orthorhombic Cs2PdBi2(010) surface (Cmcm), t_film = 7.6 Å by HSE06 => surface formation energy 0.13 J m-2
In4As3Sb (P-4m2), neutral In vacancy (next to 2 As and 2 Sb), 32-atom cell, from the pure elements by PBEsol (remark: doubtful) => defect formation energy 2.13 eV
Ca2Rh4Sn3Sb (C222), Bi substituting for Sn (4-fold site), 1 in 9 by BEEF-vdW (remark: doubtful: it includes the strain energy of another functional's geometry) => ΔE_sub 0.80 eV
Sc5In3N8 (P2/m), neutral Sc vacancy (site 2 of 4), 32-atom cell, from the pure elements by PBEsol => defect formation energy 9.19 eV
beta-molybdenum monoboride(100) surface (Cmcm), t_film = 4.7 Å by vdW-DF3-opt2 => DOS near E_F (about ±0.2 eV) 0.727 states/eV per atom
MgMn2O8 (P-3m1), sheet, 2 layers by r2SCAN+D3(BJ) => E_vac − E_CBM 6.79 eV
tetragonal YCrPt6 (P4/mmm), Pt-site Au (Au_Pt) (next to 8 Pt and 4 Y), 1 out of 24 by r2SCAN => lattice parameter a 4.010 Å, c lattice constant 8.028 Å, average nearest-neighbor distance at the 12-coordinate dopant site 2.911 Å, volumetric strain based on volume per atom 0.496 %
trigonal CsLiSnCl6(11-20) surface (P312), t_film = 13.0 Å by HSE06 => surface formation energy 0.18 J m-2
monoclinic Ta2SnO6 (C2/m) by HSE06 => cell volume per atom 14.6 A^3/atom [expt.: Ta2SnO6 (Cc): volume = 12.85 Å³/atom (diffraction)]
CsICl6 (R-3m) by DD-RSH-CAM => optical transition energy (median) 6.785 eV
TiCu2Al (Fm-3m), Ni substituting for Al, 1 in 8 by PBEsol => DOS near E_F (about ±0.4 eV) 0.420 states/eV per atom
orthorhombic SrLaAgS2Te (Cmcm), Te-site Bi (Bi_Te), with 16.7% bismuth by HSE06 (remark: doubtful: the cells may be in different spin or electronic states, so their differences needn't come from the stated change) => theoretical widest DOS gap near the Fermi level E_F 0.667 eV, total magnetization of the cell 1 μB, highest spin magnetic moment among all atomic sites 0.232 μB
tetragonal Ag7Cu3(110) surface (P4/mmm), t_film = 4.0 Å by r2SCAN+rVV10 => DOS near E_F (about ±0.2 eV) 0.290 states/eV per atom
Sr3NBi (Pm-3m), As substituting for N, 1 in 7 by r2SCAN+rVV10 => ΔE_sub 0.49 eV
tetragonal Ca3Pd4Al4 (I-42m) by r2SCAN => DOS near E_F (about ±0.4 eV) 0.457 states/eV per atom
Ti3ZnAl2 (P4/mmm), Si substituting for Al, 1 in 18 by HSE06 => DOS near E_F (about ±0.4 eV) 0.623 states/eV per atom
monoclinic Cs3PSe2S (Cm) by PBEsol => formation energy referenced to the R3m phases of Cs3PS3 and Cs3PSe3 1.209 meV per atom
MnFe2Ge3 (Cmmm), In substituting for Ge (site 2 of 2), 1 in 18 by SevenNet-0 (machine-learned potential) => ΔE_sub 0.65 eV
Rb3Cd2Cl7 (I4/mmm), (001) surface, 13.1 Å film by r2SCAN => IP 6.32 eV
hexagonal Ta2PtAl3(10-10) surface (P63/mmc), t_film = 13.4 Å by PBEsol => surface formation energy 2.22 J m-2
Ti2ZnAl3 (Cmmm) by HSE06 => theoretical band gap 0.00 eV
trigonal ScCuGe (P31m), Ge-site Sn (Sn_Ge) (next to 3 Cu and 6 Sc), 1 out of 9 by LDA (remark: doubtful: it includes the strain energy of another functional's geometry) => ΔE_sub 0.94 eV
rhombohedral Ca2RuAgO6 (R3), neutral Ca vacancy (V_Ca) (site 2 of 2), relative to the pure elements, supercell of 40 atoms by MS1 (remark: doubtful: it includes the strain energy of another functional's geometry) => defect formation energy 8.06 eV
monoclinic CaAg2Cu9 (C2/m), neutral Cu vacancy (V_Cu) (site 2 of 3), 36-atom supercell by BEEF-vdW => DOS near E_F (about ±0.4 eV) 0.316 states/eV per atom
trigonal Hf2PdNi3Al2 (P3m1) by PET-OMat-S (machine-learned potential) (remark: without LO-TO splitting) => highest optical phonon frequency at Γ 343 1/cm
tetragonal CuInSn2 (P4/mmm), In-site Ga (Ga_In), with 12.5% gallium by PBEsol (remark: doubtful: the k-mesh, or the interpolation on it, may be too coarse) => DOS near E_F (about ±0.4 eV) 0.375 states/eV per atom
SnO2 (Pnma), (001) surface, 11.3 Å film by PBEsol => theoretical minimum direct energy gap 1.637 eV [expt.: bulk SnO2 (tetragonal, P42/mnm): band gap = 3.6 eV]
TaSn2 (P6222), (11-20) surface, 3.6 Å film by HSE06 => electron work function 4.26 eV
Ti3Zn3N (Fd-3m) by PBEsol => DOS near E_F (about ±0.4 eV) 0.716 states/eV per atom
tetragonal InSn2Se4 (I-42d), neutral In vacancy (V_In), relative to the pure elements, supercell of 28 atoms by r2SCAN => defect formation energy 2.10 eV
rhombohedral MoPd2(0001) surface (R-3m), t_film = 20.2 Å by r2SCAN => avg. NN distance r_NN 2.729 Å, vertical distance between the film's topmost and bottommost nuclei 17.98 Å, min. internuclear distance 2.713 Å
KAgF3 (Pm-3m) by WC => theoretical band gap 0.00 eV